How well do first-principles methods describe NaVO3 (Pnma)?

### Volume
| source | value | notes |
|---|---|---|
| lab | 13.85 Å³/atom | diffraction |
| a learned potential, on a structure that the potential relaxed and DFT didn't, by a learned potential, on a structure that it relaxed and DFT didn't | 13.58 Å³/atom | calculated |